We ran DFT-PBEsol on a thin film exposing the (100) face of Cu3In2AlO6 (about 14 Å thick (on the ordered crystal's own axes)) and found that its a-axis lattice constant is 3.131 angstrom, its b lattice parameter is 6.731 angstrom, its average distance from each atom to its closest neighbor is 1.878 angstrom and its separation of the outermost nuclei along the surface normal is 13.53 angstrom.

We ran LAK on a neutral Ti vacancy in ZrTi3N4 (space group Pm-3m) (32-atom cell, from the pure elements) (remark: doubtful: it includes the strain energy of another functional's geometry) and found that its defect formation energy is 2.12 eV.

When AlGa3As3P (space group R3m) is calculated with PET-MAD-S 1.6 (machine-learned potential), the volume is 22.2 A^3/atom.

We ran DFT-PBEsol on the (0001) surface of β-Ge3N4 (space group P63/m) (4.6 Å film) and found that its IP is 6.14 eV.

When the (100) tetragonal BaPtSi3 surface (space group I4mm) (6.6 Å film) is calculated with DFT-r2SCAN, the electron work function is 3.63 eV.

When the (010) monoclinic sodium hydroxide surface (8.4 Å film) is calculated with DFT-r2SCAN, the CBM depth below vacuum is 1.19 eV.

We ran MACE-MPA-0 (machine-learned potential) on the (110) tetragonal FeNiZnSn surface (space group P4mm) (4.3 Å film) and found that its surface energy γ is 0.62 J m⁻².

We ran DFT-r2SCAN on cubic Al3Cu (space group Pm-3m) and found that its volume is 14.7 A^3/atom.

We ran PET-OMat-S (machine-learned potential) on a neutral C interstitial in Nb5Te4 (space group I4/m) (27-atom cell, Te-rich) and found that its defect formation energy is 1.51 eV.

We ran DFT-HSE06 on the (100) surface of HfTiO4 (space group P-421m) (9.5 Å film) and found that its CBM depth below vacuum is 4.01 eV.

When a neutral C-on-Si antisite (site 1 of 3) in SnSi5C6 (space group C2) (36-atom cell, from the pure elements) is calculated with PBEsol+D3 (remark: doubtful: it includes the strain energy of another functional's geometry), the defect formation energy is 4.08 eV.

We ran DFT-PBE on the (11-20) rhombohedral Al2CS surface (space group R3m) (13.8 Å film) and found that its theoretical VBM–CBM gap is 0.87 eV.

We ran DFT-PBEsol on the (11-20) hexagonal La2AgCuSi2 surface (space group P-6m2) (4.2 Å film) and found that its average distance from each atom to its closest neighbor is 2.579 angstrom, its slab thickness between the outermost nuclei is 2.515 angstrom and its shortest interatomic distance is 2.317 angstrom.

When the (0001) rhombohedral Zr3N2 surface (space group R-3c) (5.2 Å film) is calculated with DFT-PBEsol, the theoretical VBM–CBM gap is 0.00 eV.

We ran DFT-HSE06 on Ca at the Sr position (10-fold site) in tetragonal Sr4As2O (space group I4/mmm) (1 in 20) and found that its theoretical largest energy gap near the Fermi level is 1.907 eV and its theoretical HOMO-LUMO gap is 1.907 eV.

We ran DFT-PBE on the (0001) hexagonal niobium disilicide surface (4.4 Å film) (remark: doubtful: it includes the strain energy of another functional's geometry) and found that its surface energy γ is 2.19 J m⁻².

When B at the Si position (site 1 of 2) in tetragonal HfSnSi2O8 (space group I-4m2) (1 in 6) is calculated with DFT-PBEsol, the total spin moment ms of the cell is 0.999 Bohr magnetons and the maximum local spin moment is 0.184 Bohr magnetons.

When rhombohedral BaSrZr2O6 (space group R3m) is calculated with DFT-PBEsol, the density is 5.799 g cm⁻³, the average distance from each atom to its closest neighbor is 2.205 angstrom, the a-axis lattice constant is 5.878 angstrom, the length of lattice vector c is 14.45 angstrom and the average distance from Zr to its 6 nearest neighbors is 2.082 angstrom.

When a neutral Al-on-Mg antisite in cubic MgAl2 (space group Fd-3m) (48-atom cell) is calculated with DFT-PBEsol, the average DOS within approximately ±0.4 eV of the Fermi level is 0.388 states/eV per atom.

When cubic cobalt (space group Fm-3m) is calculated with DFT-PBE, the average DOS within approximately ±0.4 eV of the Fermi level is 1.107 states/eV per atom, the spin polarization near EF is -71.19 % and the maximum local spin moment is 1.742 Bohr magnetons. When Co (cubic close-packed (fcc), nanocrystalline, Fm-3m) is measured, the ordered moment is 1.8 μB (film, 21.6 nm, for Co, 300 K, SQUID magnetometry).

When the (11-20) hexagonal VNbN2 surface (space group P-6m2) (8.5 Å film) is calculated with DFT-PBEsol, the average distance from each atom to its closest neighbor is 2.028 angstrom, the slab thickness between the outermost nuclei is 7.100 angstrom and the shortest interatomic distance is 1.897 angstrom.

When trigonal Hg2STe (space group P3m1) is calculated with LAK, the theoretical VBM–CBM gap is 0.00 eV.

When the (001) monoclinic Ni3Sn2Sb2 surface (space group C2/m) (10.2 Å film) is calculated with DFT-PBEsol, the electron work function is 4.46 eV.

When rhombohedral Ta5NbFe7 (space group R3m) is calculated with SevenNet-l3i5 (machine-learned potential), the E_form is -0.24 eV per atom.